{"formula": "Al₅Mo", "sg": "No. 150", "experiment": "a = 4.933, c = 43.98 Å (diffraction); Al5Mo (phase not stated): density 3.981 g/cm³ (X-ray)", "xc": "DFT (r2SCAN)", "lattice parameter a [angstrom]": 4.893, "c lattice constant [angstrom]": 43.84, "density ρ [g cm⁻³]": 4.218, "mean nearest-neighbour (NN) spacing [angstrom]": 2.709, "minimum pair distance r_min around Mo sites [angstrom]": 2.696}
{"formula": "WNi5Al4", "sg": "P4/mmm", "case": "+3% biaxial strain in the (001) plane", "xc": "DFT (LDA)", "density of electronic states g(E) within roughly 0.2 eV on either side of the Fermi level [states/eV per atom]": 0.617}
{"formula": "SbAlO₃", "sg": "No. 8", "xc": "DFT-PBEsol", "hole effective mass (harmonic mean over directions) [m_e]": 0.888, "median optical transition energy [eV]": 6.461}
{"formula": "NiIr₂Mo₃", "sg": "No. 187", "xc": "PET-OMat-S (machine-learned potential)", "Hill shear modulus [GPa]": 97.47, "Hill Young's modulus EH [GPa]": 259.1, "C11 [GPa]": 356.6, "C12 [GPa]": 224.3, "C13 [GPa]": 157.7, "C33 [GPa]": 483.7}
{"formula": "GeCrF₆", "sg": "No. 148", "xc": "DFT-PBEsol", "C13 [GPa]": 17.19, "C33 [GPa]": 73.13, "C44 [GPa]": 16.19, "maximum local spin moment [Bohr magnetons]": 3.196, "ν_VRH": 0.147, "longitudinal wave speed cL in a polycrystal [km/s]": 3.419}
{"formula": "CrRh4CuAl2", "sg": "P4/mmm", "xc": "DFT (r2SCAN)", "density of electronic states g(E) within roughly 0.2 eV on either side of the Fermi level [states/eV per atom]": 0.413, "spin polarization P close to the Fermi level [%]": 45.59, "maximum local spin moment [Bohr magnetons]": 2.660}
{"formula": "NaAc2FeO6", "sg": "Fm-3m", "xc": "hybrid DFT (HSE06)", "remark": "not the ground state", "calculated E_gap [eV]": 2.70}
{"formula": "Nb₂W₂C₃", "sg": "No. 12", "xc": "DFT (LDA)", "remark": "doubtful: it includes the strain energy of another functional's geometry", "heat of formation [eV per atom]": -0.31}
{"formula": "TaZrHfS₆", "sg": "No. 146", "case": "in the unit cell of HfZrTaSe₆", "xc": "TASK", "density of electronic states g(E) within roughly 0.2 eV on either side of the Fermi level [states/eV per atom]": 0.524}
{"formula": "ZrSn₂S₃Te₃", "sg": "No. 156", "case": "+0.8% [112̄0] uniaxial strain", "xc": "r²SCAN+rVV10", "density of electronic states g(E) within roughly 0.2 eV on either side of the Fermi level [states/eV per atom]": 0.197, "strain energy per atom [meV per atom]": 0.399, "uniaxial stress (+ tensile, − compressive) [GPa]": 0.606}
{"formula": "FePt5Zn4", "sg": "P4/mmm", "xc": "DFT (LDA)", "density of electronic states g(E) within roughly 0.2 eV on either side of the Fermi level [states/eV per atom]": 0.381, "spin polarization P close to the Fermi level [%]": -29.57, "maximum local spin moment [Bohr magnetons]": 2.892}
{"formula": "Hg₂MgTe₃", "sg": "No. 164", "xc": "PET-OMAD-S (machine-learned potential)", "cell volume per atom [Å^3/atom]": 26.8}
{"formula": "C15b Ni₄MgCa", "xc": "DFT (LDA)", "calculated E_gap [eV]": 0.00}
{"formula": "V₂NbTiN₄", "sg": "No. 123", "case": "-1% biaxial strain parallel to (110)", "xc": "MVS", "density of electronic states g(E) within roughly 0.2 eV on either side of the Fermi level [states/eV per atom]": 0.689}
{"formula": "AlYSc₂O₆", "sg": "No. 148", "xc": "SevenNet-0 (machine-learned potential)", "cell volume per atom [Å^3/atom]": 12.1}
{"formula": "Cr2Br7Cl", "sg": "Cm", "case": "on the lattice of Mo2Br7Cl", "xc": "hybrid DFT (HSE06)", "magnetization M [Bohr magnetons per atom]": 0.40}
{"formula": "InAl₂GaCo₃", "sg": "No. 12", "case": "-4.5% biaxial strain parallel to (001)", "xc": "DFT-PBEsol", "density of electronic states g(E) within roughly 0.2 eV on either side of the Fermi level [states/eV per atom]": 0.542, "spin polarization P close to the Fermi level [%]": -0.62, "maximum local spin moment [Bohr magnetons]": 0.283, "mean in-plane stress σ∥ (positive = tensile) [GPa]": -18.38}
{"formula": "MoTaAsSb", "sg": "No. 44", "xc": "DFT-PBEsol", "density of electronic states g(E) within roughly 0.2 eV on either side of the Fermi level [states/eV per atom]": 0.427, "⟨vF⟩ [10⁵ m/s]": 4.001}
{"formula": "SmCoSi", "sg": "P4/nmm", "case": "at 6 GPa", "xc": "PBEsol+SOC", "magnetization M [Bohr magnetons per atom]": 1.95}
{"formula": "TiRbBr₃", "sg": "No. 194", "xc": "DFT (r2SCAN)", "remark": "doubtful: it relaxed to a cell whose proportions differ from the given one's by over 8%", "density of electronic states g(E) within roughly 0.2 eV on either side of the Fermi level [states/eV per atom]": 0.963, "spin polarization P close to the Fermi level [%]": 100, "maximum local spin moment [Bohr magnetons]": 1.409}
{"formula": "In₄SiO₈", "sg": "No. 12", "case": "at 16 gigapascals", "xc": "DFT-PBEsol", "average electron effective mass [m_e]": 0.21}
{"formula": "AgSbS₂", "sg": "No. 62", "case": "+1% biaxial strain parallel to (010)", "experiment": "unstrained AgSbS2 (miargyrite, monoclinic, Cc): band gap 1.72 eV (powder, diffuse reflectance spectroscopy)", "xc": "hybrid DFT (HSE06)", "calculated direct gap Eg,dir [eV]": 1.974, "hole effective mass (harmonic mean over directions) [m_e]": 1.389, "strain energy per atom [meV per atom]": 0.766, "mean in-plane stress σ∥ (positive = tensile) [GPa]": 0.623}
{"formula": "Fe₃CrTe₄", "sg": "No. 215", "xc": "DFT-PBEsol", "magnetization M [Bohr magnetons per atom]": 0.93}
{"formula": "GaPbInF₆", "sg": "No. 149", "case": "in the unit cell of InCdGaF₆", "xc": "SOGGA11-X", "threshold energy for strong absorption (10 per micrometer) [eV]": 5.657, "optical reflectance for 589 nm light [%]": 5.996, "real part of the complex refractive index at 589 nm": 1.649, "optical constant k at λ = 589 nm": 0.000, "real part of the complex refractive index at 193 nm": 1.783, "optical constant k at λ = 193 nm": 0.709}